{"compound": "Ba3ZrTi2O9", "space_group": "Amm2", "system": "-3% uniaxial strain along [100], other dimensions held", "method": "DFT-PBE", "computed smallest direct gap [eV]": 2.715}
{"compound": "AlGaCu2O4", "space_group": "Pnnm, no. 58", "system": "-4.5% equibiaxial strain in (001)", "method": "DFT-PBEsol", "lattice constant a [Å]": 4.827, "lattice constant b [Å]": 10.84, "lattice constant c [Å]": 3.022, "density [g/cm³]": 6.042, "mean distance to the nearest neighbour [Å]": 1.802, "shortest distance from Ga to its first shell of neighbours [Å]": 1.914}
{"compound": "Sn2CoPd", "space_group": "Pnnm, no. 58", "method": "MACE-MPA-0 (machine-learned potential)", "bulk modulus [GPa]": 102}
{"compound": "ZnHgTe2", "space_group": "P-4m2, no. 115", "system": "(110)-plane biaxial strain: +3%, cell clamped out of plane", "method": "Stillinger-Weber (force field)", "lowest optical phonon at the zone centre (negative if imaginary) [cm⁻¹]": 67.36}
{"compound": "MoFeBa2Se6", "space_group": "I4/m, no. 87", "system": "4.5 GPa", "method": "r2SCAN+rVV10", "net moment [μB/atom]": 0.4}
{"compound": "AgSb2GaSe5", "space_group": "P3m1", "method": "PBE+D3(BJ)", "volume [Å³/atom]": 23}
{"compound": "Zn4V2O9", "space_group": "P-3c1", "method": "PBE+U", "lattice constant a [Å]": 5.145, "lattice constant c [Å]": 13.86}
{"compound": "cubic ZrBaO3", "method": "PBE0", "computed smallest direct gap [eV]": 5.633, "lab value": "smallest direct gap 4.86 eV (cubic perovskite, UV-visible transmittance)"}
{"compound": "MoWSe4", "system": "ultrathin sheet, +2% in-plane biaxial strain", "method": "DFT-PBEsol", "electron affinity [eV]": 4.0}
{"compound": "RuBiO3", "space_group": "P4mm, no. 99", "method": "rev-vdW-DF2", "lattice constant a [Å]": 4.067, "lattice constant c [Å]": 3.881, "density [g/cm³]": 9.264, "mean distance to the nearest neighbour [Å]": 2.073, "shortest distance from Ru to its first shell of neighbours [Å]": 1.932, "longest distance from Ru to its first shell of neighbours [Å]": 2.056}
{"compound": "Ti3CN2", "space_group": "P-3m1, no. 164", "method": "PET-OMAD-S (machine-learned potential)", "energy of formation [eV/atom]": -1.7}
{"compound": "wurtzite AlN", "space_group": "P63mc", "method": "DFT-PBEsol", "computed band gap [eV]": 4.0, "lab value": "band gap 6.02 eV (wurtzite, 298 K)"}